Q: What does LDA give for Mg2Sc2Cu (space group #139)?
A: The B0 is 61 GPa.

Q: What does PBEsol give for SrAu2 (space group #227)?
A: The volume is 22 Å³/atom.
Experiment gives SrAu2 (Imma) a volume of 24.15 Å³/atom (diffraction).

Task: estimate the WC result for NaSbSe2 (space group R3m).
Answer: ΔEf -0.6 eV per atom

Q: What does LDA give for Cu2AgSn2 (space group #164) (remark: doubtful)?
A: The DOS within ~0.2 eV of EF is 0.380 states/eV per atom.

Task: estimate the PET-OMat-S (machine-learned potential) result for YInSc2B2N6 (space group #8).
Answer: lowest zone-centre optic mode frequency (negative when imaginary) -280.8 cm^-1

Task: estimate the r2SCAN result for hexagonal gadolinium oxide (space group #164) (strained +1.12% in shear between [1-100] and [0001]).
Answer: lowest zone-centre optic mode frequency (negative when imaginary) 103.6 cm^-1

Q: What does r2SCAN give for MgCd4Se5 (space group #82)?
A: The volume is 28 Å³/atom.

Task: estimate the r2SCAN result for Tl2Li3I5 (space group #12).
Answer: volume 35 Å³/atom

Task: estimate the r2SCAN result for ScSnTe (space group #129) (-1% equibiaxial strain in (001)).
Answer: DOS within ~0.2 eV of EF 0.431 states/eV per atom, ΔE vs. the undeformed cell 2.545 meV/atom and mean in-plane normal stress in the tension-positive convention -1.715 GPa

Q: What does vdW-DF3-opt1 give for PbGe2 (space group Imm2)?
A: The DOS within ~0.2 eV of EF is 0.139 states/eV per atom.

Q: What does r2SCAN give for KICl (space group #8)?
A: The ΔEf is -1.4 eV per atom.

Q: What does LDA give for In2P2S2TeSe5 (space group #1) (remark: doubtful: it includes the strain energy of another functional's geometry)?
A: The ΔEf is -0.2 eV per atom.

Q: What does MACE-MPA-0 (machine-learned potential) give for CaY2SnO6 (space group #146) (+1.5% equibiaxial strain in (10-10))?
A: The ΔE vs. the undeformed cell is 3.770 meV/atom and the mean in-plane normal stress in the tension-positive convention is 2.781 GPa.

Q: What does LDA give for ScCo2Pb (space group #225)?
A: The volume is 15 Å³/atom.

Task: estimate the HSE06 result for wolframite-type scandium niobate (space group #13).
Answer: computed minimum vertical band gap 5.174 eV
In the lab, ScNbO4 (P2/c) shows an optical gap of 4.8 eV (from a fit with excitons, not a Tauc plot, at room temperature, by diffuse reflectance, on a powder).

Q: What does r2SCAN give for barium pernitride (BaN2) (space group #15)?
A: The DOS within ~0.2 eV of EF is 0.476 states/eV per atom.